Computed values

We ran vdW-DF2 on BaWO4 (barium tungsten oxide) in I4_1/amd, tetragonal and found that its atomic volume is 20.4 Å³ per atom. We ran r2SCAN on Ba2ScTaO6 (barium scandium tantalum oxide) in P4/mmm, tetragonal and found that its atomic volume is 14.1 Å³ per atom. When Nb2Mo3Se10 (niobium molybdenum selenide) in Cm, monoclinic (under an applied pressure of 1 GPa) is calculated with r²SCAN+D3(BJ), the atomic volume is 20.5 Å³ per atom. We ran r2SCAN on intermetallic Cu3Bi in P6_3/mmc, hexagonal and found that its atomic volume is 16.0 Å³ per atom. When Rb2KNb3O9 (rubidium potassium niobium oxide) in P3m1, trigonal (under an applied pressure of 6 GPa) is calculated with PBEsol, the atomic volume is 12.6 Å³ per atom. We ran GFN1-xTB (tight binding) on SiGe3 in I-42d, tetragonal and found that its atomic volume is 23.7 Å³ per atom. When intermetallic Mn3Pb in P4mm, tetragonal is calculated with MACE-MPA-0 (machine-learned potential) (remark: doubtful), the atomic volume is 16.2 Å³ per atom. When CrN (chromium nitride) in I4/mmm, tetragonal (-1% isotropic strain within the (110) plane) is calculated with r2SCAN, the atomic volume is 8.8 Å³ per atom. Experimentally, unstrained CrN (Fm-3m) has a volume of 8.92 Å³/atom (diffraction). When In2Ga3P5 (indium gallium phosphide) in Cm, monoclinic (uniaxially strained by +1.2% along [010]) is calculated with r2SCAN, the atomic volume is 22.4 Å³ per atom. We ran r²SCAN+D3(BJ) on AuSnSb (gold tin antimonide) in F-43m, cubic and found that its atomic volume is 25.7 Å³ per atom. We ran PBEsol on rutile NbO2 and found that its atomic volume is 11.6 Å³ per atom. In the lab, NbO2 (I41/a) shows a volume of 11.68 Å³/atom (diffraction). We ran r2SCAN on BaSrRhH5 (barium strontium rhodium hydride) in Imm2, orthorhombic (uniaxially strained by +2.4% along [100]) and found that its atomic volume is 15.2 Å³ per atom.